DFT results

Q: What does LAK give for Pb2CO3Br2 [P4/mbm]?
A: The direction-averaged hole mass mh (harmonic mean) is 0.910 m₀.

Q: What does SevenNet-0 (machine-learned potential) give for WMo₂CrN₄ [P3̄m1]?
A: The ΔEf is -0.42 eV per atom.

Task: estimate the PBE result for ScVC₂ [R3̄m] (biaxially strained by +1.5% in the (0001) plane).
Answer: lattice parameter a 3.120 Å, cell length c 15.27 Å, theoretical density 4.642 g/cm^3, average nearest-neighbor distance 2.169 Å, d_min(V–first shell) 2.129 Å and d_max from V to its first coordination shell 2.129 Å

Task: estimate the PBEsol result for ZrCo₂ [Fd3̄m].
Answer: atomic volume 13.2 Å^3/atom
Experimentally, it has a volume of 13.89 Å³/atom (diffraction).

Q: What does SevenNet-0 (machine-learned potential) give for ScHfCo₄ [F4̄3m]?
A: The G_VRH is 42.86 GPa, the polycrystalline Young's modulus (Hill) is 117.6 GPa, the C11 is 193.6 GPa, the C12 is 133.4 GPa and the C44 is 54.27 GPa.

Q: What does PBE give for Co₇P₅Sb₂ [Cmc2₁]?
A: The magnetization M is 0.00 μB per atom.

Task: estimate the PBE result for B2 YZn.
Answer: DOS near EF (about ±0.2 eV) 1.151 states/eV per atom, average electron speed at the Fermi level 2.995 10⁵ m/s, G_VRH 32.31 GPa, polycrystalline Young's modulus (Hill) 82.08 GPa, C11 88.83 GPa and C12 44.89 GPa
In the lab, it shows a C11 of 99.7 GPa (single crystal, single-crystal measurement) and a C12 of 46.5 GPa (single crystal, single-crystal measurement).

Task: estimate the SevenNet-l3i5 (machine-learned potential) result for AgCu3O2 [R-3m] (remark: doubtful: it relaxed to a cell whose proportions differ from the given one's by over 8%).
Answer: atomic volume 14.5 Å^3/atom

Task: estimate the PBEsol result for silicon carbide [P6̄m2].
Answer: atomic volume 9.0 Å^3/atom
In the lab, SiC (R3m) shows a volume of 10.33 Å³/atom (diffraction).

Task: estimate the LDA result for Cd2SnGeO6 [R3].
Answer: atomic volume 11.9 Å^3/atom

Q: What does LDA give for Pb₄Sn₃Se₇ [R3̄m] (biaxially strained by +2% in the (0001) plane)?
A: The computed energy gap is 0.00 eV.

Task: estimate the PET-MAD-S 1.6 (machine-learned potential) result for In₂GaN₃ [P3m1] ([11̄00], [0001] shear strain component = +4.5%).
Answer: elastic strain energy 4.930 meV per atom and stress in shear 2.459 GPa

Task: estimate the r²SCAN result for zinc sulfide [P6₃mc] (starting from P63mc structure 1).
Answer: lattice parameter a 3.811 Å, cell length c 49.80 Å, theoretical density 4.134 g/cm^3, average nearest-neighbor distance 2.333 Å and smallest separation between any zinc atom and another atom 2.333 Å
Experimentally, it has a = 3.82, c = 50.08 Å (16-layer polytype, diffraction). Experimentally, ZnS (phase not stated) has a density of 4.1 g/cm³ (Ag-activated, small amount).

Task: estimate the PBEsol result for Ti₄Ru₅Ni [P4/mmm] (-1.5% biaxial (110) strain at constant perpendicular cell length).
Answer: magnetization M 0.12 μB per atom

Task: estimate the optB88-vdW result for GeSi₂O₆ [C222].
Answer: atomic volume 14.7 Å^3/atom

Task: estimate the SevenNet-0 (machine-learned potential) result for MoWAl₂N₄ [P3m1] (uniaxial strain ε = -1.5% along [0001]).
Answer: atomic volume 11.6 Å^3/atom

Task: estimate the PBE result for Ba2ZrOsO6 [Fm-3m] (at 1.5 GPa).
Answer: DOS near EF (about ±0.2 eV) 0.245 states/eV per atom and maximum local spin moment 1.292 μ_B

Q: What does PBE give for ordered Sn₀.₅Si₀.₅O₂ [P4̄2₁m] (biaxially strained by +0.75% in the (001) plane)?
A: The me* is 0.26 m₀.

Task: estimate the CHGNet 0.3.0 (machine-learned potential) result for δ-AuSn [P6₃/mmc] (remark: without LO-TO splitting).
Answer: highest-frequency Γ mode without LO–TO splitting 87 1/cm

Task: estimate the EAM (force field) result for Ti₂CoAl [P4/mmm] (remark: doubtful: it relaxed to a cell whose proportions differ from the given one's by over 8%).
Answer: bulk modulus B 122 GPa

Task: estimate the PET-OMat-S (machine-learned potential) result for HfTiO4 [Pc] (-0.8% biaxial strain in the (001) plane).
Answer: atomic volume 10.9 Å^3/atom

Task: estimate the PBE result for ScVAs₂ [R3̄m] (biaxially strained by +0.8% in the (0001) plane).
Answer: magnetization M 0.44 μB per atom

Task: estimate the PBEsol result for hexagonal yttrium disilicide (in the unit cell of YGa₂).
Answer: average nearest-neighbor distance 2.648 Å

Task: estimate the PBE result for wurtzite indium phosphide.
Answer: computed energy gap 0.52 eV
Experimentally, InP (P63mc) has a band gap of 1.42 eV (nanostructure, 300 K, photoluminescence).

Task: estimate the PET-OMAD-S (machine-learned potential) result for fluorite-type PtAl2 [Fm-3m] (+2% biaxial strain in the (001) plane).
Answer: atomic volume 17.4 Å^3/atom
Measurements on unstrained PtAl2 (Fm-3m) find a volume of 17.20 Å³/atom (diffraction).

Q: What does r²SCAN give for Ta₃VO₁₀ [Pm]?
A: The lattice parameter a is 3.896 Å, the unit-cell edge length b is 3.791 Å, the cell length c is 12.72 Å, the theoretical density is 6.665 g/cm^3, the average nearest-neighbor distance is 1.848 Å and the β (conventional cell) is 90.50 °.

Q: What does SCAN give for tin [Fm3̄m]?
A: The atomic volume is 27.7 Å^3/atom.
In the lab, Sn (I41/amd) shows a volume of 27.06 Å³/atom (298 K, diffraction).

Task: estimate the LDA result for HfMoN₂ [P6̄m2] (uniaxial strain ε = -1.6% along [11̄00]).
Answer: DOS near EF (about ±0.2 eV) 0.419 states/eV per atom

Q: What does PET-OMAD-S (machine-learned potential) give for a sheet of GeSnS2Se2 (-2.4% uniaxial strain along a shortest lattice vector)?
A: The elastic strain energy is 4.314 meV per atom and the in-plane uniaxial stress (+ tensile, − compressive) is -1.565 N/m.

Q: What does PET-MAD-S 1.6 (machine-learned potential) give for ordered Hf₀.₅Zr₀.₅C [P4/mmm] (uniaxial strain ε = -1.2% along [001]) (remark: without LO-TO splitting)?
A: The highest-frequency Γ mode without LO–TO splitting is 554 1/cm.

Task: estimate the PET-OMat-S (machine-learned potential) result for ilmenite magnesium titanate (uniaxial strain ε = -2% along [112̄0]).
Answer: atomic volume 10.5 Å^3/atom
When unstrained MgTiO3 (R-3) is measured, the volume is 10.25 Å³/atom (diffraction).

Q: What does PBE+U give for spiroffite-type Co₂Te₃O₈?
A: The atomic volume is 15.2 Å^3/atom.